Compound & Space group & System & Method & Remark & Result & expt. \\
\hline
ordered Sn$_{0.1}$Si$_{0.4}$Ge$_{0.5}$ & #119 & - & GFN1-xTB (tight binding) & without LO-TO splitting & highest Γ-point phonon frequency 345 cm-1 & - \\
rock-salt YSb & Fm-3m & on the lattice of YBi & DFT (PBE) & - & electronic DOS in a window of about ±0.2 eV centered on the Fermi energy 0.139 states/eV per atom; Voigt–Reuss–Hill shear modulus 31.34 GPa; aggregate Young's modulus Y (VRH) 76.82 GPa; stiffness matrix element C11 109.9 GPa; stiffness matrix element C12 15.06 GPa; stiffness matrix element C44 23.60 GPa & - \\
ordered W$_{0.5}$Mo$_{0.5}$Te$_{2}$ & #11 & +2.25% shear, axes [100] and [010] & PBE+D3(BJ) & - & mean nearest-neighbor separation 2.734 angstrom; shortest Mo–X distance (X in the first shell) 2.701 angstrom; longest Mo–neighbour distance in the first coordination sphere 2.912 angstrom & - \\
SrTi$_{2}$GeO$_{6}$ & #123 & - & r2SCAN meta-GGA & - & volume per atom 12 Å^3/atom & - \\
cubic perovskite lead metastannate & - & - & WC & - & calculated band-gap energy 0.9 eV & PbSnO3 (Fd-3m): band gap = 2.8 eV (powder, UV-vis diffuse reflectance) \\
beta-disodium disulfide & - & +0.5% strain applied along the [0001] axis & GW (G₀W₀@PBE) & - & calculated band-gap energy 2.9 eV & - \\
WMo$_{2}$S$_{4}$Se$_{2}$ & #156 & - & GFN1-xTB (tight binding) & doubtful: it relaxed to a cell whose proportions differ from the given one's by over 8% & volume per atom 18 Å^3/atom & - \\
IrCo$_{2}$Al & #71 & -1.5% strain applied along the [100] axis & DFT (PBEsol) & - & longest Al–neighbour distance in the first coordination sphere 2.488 angstrom; average Poisson strain 0.513 % & - \\
iron palladium (FePd) & #166 & - & DFT (PBE) & - & electronic DOS in a window of about ±0.2 eV centered on the Fermi energy 0.920 states/eV per atom; Fermi velocity averaged over the Fermi surface 3.680 10⁵ m/s; spin polarisation of the electronic states near the Fermi level -69.94 %; maximum site-projected spin moment 2.932 μB & FePd (CuAuI type, P4/mmm): ordered moment = 2.85 μB (for Fe) \\
zinc-blende ScN & F-43m & - & r2SCAN+rVV10 & - & volume per atom 14 Å^3/atom & ScN (Fm-3m): volume = 10.94 Å³/atom (diffraction) \\
InGaAlN3 & P3m1 & -0.75% biaxial strain in the (11-20) plane & DFT (PBE) & - & strain component in the direction normal to (11$\bar{2}$0) 0.410 % & - \\
ordered Ge$_{0.5}$Si$_{0.5}$O$_{2}$ & #5 & at 12 gigapascals & DFT (PBE) & - & crystallographic density D$_{x}$ 3.743 g/cm³; mean nearest-neighbor separation 1.642 angstrom; shortest Si–X distance (X in the first shell) 1.599 angstrom; longest Si–neighbour distance in the first coordination sphere 1.635 angstrom; volume change -24.48 % & - \\
In$_{2}$GaAlS$_{6}$ & #146 & - & MACE-MPA-0 (machine-learned potential) & - & stiffness matrix element C44 11.45 GPa; VRH Poisson's ratio 0.390; longitudinal wave velocity of the polycrystalline aggregate 4.708 km/s; aggregate shear-wave velocity V$_{S}$ 1.997 km/s; θ$_{D}$ from the mean sound velocity 246.2 K & - \\
CoPt2NiGe4 & Pm & -1.6% uniaxial strain along [100] & DFT (PBEsol) & - & volume per atom 14 Å^3/atom & - \\
SrYGaO$_{4}$ & #107 & - & DFT-LDA & - & hole eff. mass (directional harmonic avg.) 1.504 m₀ & - \\
GaAlB$_{2}$N$_{4}$ & #8 & - & r2SCAN+rVV10 & - & calculated smallest direct gap 4.407 eV & - \\